{"formula": "ScAl3O6", "sg": "Cm", "xc": "GW (G₀W₀@PBE)", "calculated smallest direct gap [eV]": 7.236}
{"formula": "ordered PbSe0.25Te0.75", "sg": "R-3m", "case": "uniaxially strained by -3% along [11-20]", "xc": "HSE06", "calculated smallest direct gap [eV]": 1.085}
{"formula": "ordered In0.25Ga0.75N", "sg": "Cm", "case": "-0.5% (100) biaxial strain", "xc": "HSE06@PBE", "calculated smallest direct gap [eV]": 1.965, "experimental value": "In0.25Ga0.75N (alloy, P63mc): band gap 2.55 eV (film, 105 nm, 295 K, optical transmission)"}
{"formula": "akimotoite (magnesium metasilicate)", "sg": "R-3", "xc": "GW (G₀W₀@PBE)", "calculated smallest direct gap [eV]": 8.562, "experimental value": "MgSiO3 (enstatite, Pbca): band gap 8.8 eV (300 K, normal-incidence specular reflectance)"}